crystal	space group	method	volume [Å3/atom]	experiment
fluorite-type SnO2	Fm-3m	r²SCAN+D3(BJ)-ATM	10.8	SnO2 (P42/mnm): volume = 11.92 Å³/atom (diffraction)